First-principles data

Formula & Space group & Case & Functional & Remark & Result & lab value \\
\hline
GaAgFr$_{2}$F$_{6}$ & Fm$\bar{3}$m & neutral vacancy on the Fr sublattice, 30-atom cell & r2SCAN & - & mean outward shift of the defect site's first shell of neighbours 0.011 Å; largest shift of a host atom 0.204 Å & - \\
MoSi2-type Au$_{2}$Al & - & Ni substitutional on Al (Ni$_\text{Al}$), 1 in every 9 substituted & PBEsol & - & density of states within about 0.4 eV of the Fermi level 0.322 states/eV per atom & - \\
ScTi2Sb & Cmcm & - & HSE06 & doubtful: it includes the strain energy of another functional's geometry & energy of formation -0.65 eV per atom & - \\
V2Mo2Al3 & R-3m & W substituting for Mo, 1 in 8 & mBEEF & doubtful: it includes the strain energy of another functional's geometry & substitution energy 0.30 eV & - \\
RbSbF3Br & P-1 & (010) surface, 13.6 Å film & r2SCAN+D4 & - & electron affinity 1.91 eV & - \\
BaYBSe4 & P21/m & I substituting for Se (site 1 of 3), 1 in 16 & HSE06 & - & lattice constant a 6.561 Å; lattice constant b 6.732 Å; lattice constant c 8.718 Å; mean distance from the doped site to its nearest neighbour 3.120 Å; change in volume per atom 2.229 % & - \\
Cd5Sn3S8 & Pmm2 & - & PET-OMat-S (machine-learned potential) & - & elastic Debye temperature 233.3 K & - \\
Ni$_{2}$Sn$_{3}$ (0001) & P6$_{3}$/mmc, #194 & 12.4 Å thick & HSE06 & doubtful & density of states within about 0.2 eV of the Fermi level 0.366 states/eV per atom & - \\
Rh$_{3}$Ni (111) & Pm$\bar{3}$m, #221 & 4.3 Å thick & PET-OMat-S (machine-learned potential) & - & surface energy 1.91 J/m² & - \\
Au$_{2}$GaSn$_{2}$ (010) & Cmc2$_{1}$, #36 & 13.0 Å thick & PBEsol & - & work function 4.20 eV & - \\
HgMnF$_{6}$ & R$\bar{3}$, #148 & neutral H at an interstitial site (H$_\text{i}$), simulation box of 32 atoms & r2SCAN+rVV10 & - & net spin moment of the cell 13 μB; largest spin moment on one atom 3.393 μB & - \\
scandium aluminate perovskite & - & - & HSE06 & - & volume 9.2 Å³ per atom & volume = 9.30 Å³/atom (diffraction) \\